According to LDA, NiO [P4/nmm] has a volume of 9.4 Å³/atom. In experiments on NiO (Fm-3m), the volume is 9.11 Å³/atom (diffraction).